AsHgLiMg (F-43m) / HSE06 hybrid DFT / V/N: 19.2 Å^3/atom
Ga2IBr (C2/m) / rVV10 / V/N: 35.2 Å^3/atom
AlB2-type B$_{2}$Ta (P6/mmm) / N12 / V/N: 9.1 Å^3/atom [experiment: volume 8.81 Å³/atom (diffraction)]
Ge2N2O (Imm2), +1.6% biaxial strain in the (001) plane / DFT-LDA / V/N: 13.9 Å^3/atom [experiment: unstrained Ge2N2O (Cmc21): volume 13.68 Å³/atom (diffraction)]
Pb$_{3}$Se$_{2}$Te (P-3m1) / TM / V/N: 30.4 Å^3/atom
Cu$_{2}$MgSnTe$_{4}$ (I-42m) / DFT-LDA / V/N: 28.6 Å^3/atom
InScZn (F-43m) / r2SCAN+rVV10 / V/N: 21.1 Å^3/atom
Cu$_{3}$S$_{4}$Zr (P-43m) / DFT-LDA / V/N: 19.5 Å^3/atom
AsBi$_{2}$H$_{3}$Sr$_{3}$Zn$_{3}$ (R3) / r2SCAN+SOC / V/N: 21.2 Å^3/atom
L10 PdPt (P4/mmm) / rev-vdW-DF2 / V/N: 15.2 Å^3/atom
ordered Si$_{0.25}$Ge$_{0.75}$S$_{1.5}$Se$_{0.5}$ (P1) / PET-MAD-S 1.6+D3(BJ) (machine-learned potential) (remark: doubtful: it relaxed to a cell whose proportions differ from the given one's by over 8%) / V/N: 27.1 Å^3/atom
Sc2ZrPdCu2Al3 (Amm2) / HSE06 hybrid DFT (remark: doubtful: it relaxed to a cell whose proportions differ from the given one's by over 8%) / V/N: 17.1 Å^3/atom
MgZn3Si2O8 (Cm) / rigid-ion Morse (force field) / V/N: 9.0 Å^3/atom
AuSr$_{2}$ (Pnnm), (010)-plane biaxial strain: +2.4% / PET-MAD-S 1.6 (machine-learned potential) / V/N: 42.1 Å^3/atom
ordered In$_{0.25}$Al$_{0.75}$As$_{0.5}$Sb$_{0.5}$ (R3m), (0001)-plane biaxial strain: -3% / DFT (PBEsol) / V/N: 26.1 Å^3/atom
In4NAs3 (P3m1), at 1.5 GPa / DFT (PBEsol) / V/N: 24.2 Å^3/atom
BrClTa (P3m1) / rVV10 (remark: doubtful: the cells may be in different spin or electronic states, so their differences needn't come from the stated change) / V/N: 21.4 Å^3/atom
Ga$_{3}$Mg$_{2}$ (R-3m) / PET-OMat-S (machine-learned potential) / V/N: 19.7 Å^3/atom
ordered Mg$_{0.4}$Cd$_{0.2}$Zn$_{0.4}$Se (R3m), (0001)-plane biaxial strain: +0.5% / PET-OMat-S (machine-learned potential) / V/N: 26.3 Å^3/atom
As$_{6}$CdGe$_{3}$MgZn (P1) / HSE12s / V/N: 24.2 Å^3/atom
In$_{2}$TiZn (P4/mmm) / r2SCAN meta-GGA / V/N: 18.5 Å^3/atom
In$_{2}$MoO$_{8}$Te (Cmmm) / r2SCAN meta-GGA / V/N: 12.3 Å^3/atom
PbS$_{2}$ (Pnnm) / r2SCAN meta-GGA / V/N: 28.2 Å^3/atom
C$_{2}$N$_{2}$ (Pbca), at a pressure of 3 GPa / r2SCAN+D3(BJ)-ATM / V/N: 13.3 Å^3/atom